[PBEsol] C15 ScIr2, compare: structure: V_PBEsol = 16.37 Å³/atom, PBEsol formation enthalpy ΔHf at 0 K = -0.726 eV per atom [measured: volume = 16.53 Å³/atom (diffraction), formation enthalpy = -199 kJ/mol (by direct synthesis calorimetry)]